r2SCAN meta-GGA gives the (100) surface of Zr3Ga2 (space group P4/mbm) (14.5 Å film) a work function of 3.73 eV. PW91 predicts that the (010) surface of TaWMo2 (space group Cmm2) (11.4 Å film) (remark: doubtful: it includes the strain energy of another functional's geometry) has a surface energy of 2.79 J/m2. GGA-PBEsol predicts that the (100) surface of TiGaSb (space group Fdd2) (5.3 Å film) has a surface energy of 0.91 J/m2. HSEsol predicts that a sheet of BiSbTe3 (space group P21/m) (1 layer) has an ionization potential of 5.50 eV. r2SCAN meta-GGA gives neutral antisite Al on the Ru sublattice (Al(Ru)) in Heusler AlRu2Ti (space group Fm-3m) (relative to the pure elements, supercell of 32 atoms) a formation energy of -0.16 eV. DFT-LDA predicts that P substituting for Sb (site 1 of 5) in Ga4AlSb5 (space group Cm) (1 in 15) (remark: doubtful: the result may owe much to the strain of another method's geometry) has a theoretical gap between filled and empty levels of 0.132 eV. GGA-PBE predicts that monoclinic Co2GeS2Se(001) (space group P21) (film 11.1 angstroms in thickness) has an ionization potential of 5.08 eV. GGA-PBEsol gives a Si atom occupying a Ge lattice site (Si(Ge)) in tetragonal Ge2Rh2Y (space group I4/mmm) (10% Si-doped) a density of states within about 0.4 eV of the Fermi level of 0.470 states/eV per atom. GGA-PBEsol gives Ni2CuSn (space group Ama2) a volume of 12.8 Å³/atom. Experiment gives Ni2CuSn (Fm-3m) a volume of 13.05 Å³/atom (diffraction). RPBE predicts that the (110) surface plane of sinoite (N2OSi2) (film 18.9 angstroms in thickness) has an electron affinity of 2.89 eV. r2SCAN meta-GGA gives tetragonal AsLu2S8V (space group I-4m2) a hole mass (harmonic mean over directions) of 1.211 m_e. GGA-PBE gives rhombohedral Be3STe3Zn (space group R3m) a density of 4.781 g/cm³, a mean distance to the nearest neighbour of 2.321 Å, a lattice constant a of 7.915 Å, a lattice constant c of 9.743 Å and a mean distance from Te to its 4 nearest neighbours of 2.492 Å. RPBE gives a neutral N monovacancy (V(N)) (next to 3 Hf and 3 Ta) in trigonal Hf2N4NbTa (space group P3m1) (relative to the pure elements, supercell of 32 atoms) (remark: doubtful: it includes the strain energy of another functional's geometry) a formation energy of 2.96 eV. r²SCAN+D3(BJ) gives tetragonal C2La (space group I4/mmm) (remark: doubtful: it includes the strain energy of another functional's geometry) a formation energy of -0.37 eV/atom. When C2La (I4/mmm) is measured, the formation enthalpy is -17 kcal/mol, or -0.246 eV/atom (298 K). GGA-PBEsol gives neutral antisite In on the As sublattice (In(As)) in cubic AsIn4Sb3 (space group P-43m) (32-atom simulation cell) a mean outward shift of the defect site's first shell of neighbours of 0.080 Å and a largest shift of a host atom of 0.080 Å. optB88-vdW predicts that the (11-20) surface of AuNiSb2 (space group P-3m1) (8.4 Å film) has a work function of 4.65 eV. GGA-PBEsol gives Cs2SiAs2 (space group Ibam) a lattice constant a of 7.544 Å, a lattice constant b of 14.42 Å and a lattice constant c of 6.416 Å. In the lab, it shows a = 7.571, b = 14.425, c = 6.42 Å (diffraction, on the paper's own axes). DFT-LDA predicts that a neutral N monovacancy (V(N)) (next to 1 B) in trigonal AlBN2 (space group P3m1) (in-plane strain: -1% biaxial, plane: (0001), cell size: 36 atoms, μi = μi(pure element)) (remark: doubtful: it includes the strain energy of another functional's geometry) has a formation energy of 4.97 eV. DFT-LDA predicts that Al3B2P2As3 (space group R3m) has a theoretical widest gap near the Fermi level of 0.568 eV and a theoretical gap between filled and empty levels of 0.568 eV. r2SCAN meta-GGA predicts that TlAg3Se2 (space group C2/m) has an electron effective mass of 0.33 m_e. HSE06@PBE gives a sheet of In6Se3Te2S (space group Cm) (2 layers) a theoretical band gap of 1.56 eV. r2SCAN meta-GGA predicts that rhombohedral AlInO4Zn(11-20) (space group R3m) (film 4.9 angstroms in thickness) has a surface energy of 1.41 J/m2. DFT-LDA gives a sheet of monoclinic GaSb3Se4Te2 (space group Cm) (1-layer) (remark: doubtful: it includes the strain energy of another functional's geometry) a formation energy of -0.17 eV/atom. GGA-PBEsol gives Ba substituting for Rb (site 2 of 3) in Rb3CuO2 (space group P21/c) (1 in 12) a lattice constant a of 6.877 Å, a lattice constant b of 9.553 Å, a lattice constant c of 9.598 Å, a mean distance from the doped site to its 3 nearest neighbours of 2.612 Å and a change in volume per atom of 3.371 %. HSE06 hybrid DFT gives monoclinic Mn2O7V2 (space group C2/m) (remark: doubtful: the result may owe much to the strain of another method's geometry) a theoretical band gap of 0.60 eV. In experiments on it, the band gap is 1.75 eV (beta, monoclinic thortveitite-like, powder, UV-vis diffuse reflectance). rev-vdW-DF2 predicts that trigonal Ge2Sc2Te5 (space group P-3m1) has a lattice constant a of 4.165 Å and a lattice constant c of 17.10 Å. GGA-PBE predicts that CrPtTe4 (space group P-3m1) has a theoretical band gap of 0.00 eV. GGA-PBEsol gives orthorhombic AsGaIn2Sb2(010) (space group Imm2) (film 8.6 angstroms in thickness) a surface energy of 0.43 J/m2. GGA-PBE gives Cd substituting for Ga in GaAl3O6 (space group R3) (1 in 4) a net spin moment of the cell of 1 μB and a largest spin moment on one atom of 0.101 μB. GGA-PBEsol gives a neutral O interstitial in L12 NiPt3 (space group Pm-3m) (32-atom cell, Pt-rich) (remark: doubtful) a formation energy of 2.47 eV. GGA-PBEsol gives a neutral Zn vacancy in ZnAl2Se4 (space group I-4) (35-atom cell) a net spin moment of the cell of 1.99 μB and a largest spin moment on one atom of 0.345 μB. GGA-PBE gives the (001) surface of RbBiO2 (space group C2/c) (10.1 Å film) a surface energy of 0.25 J/m2.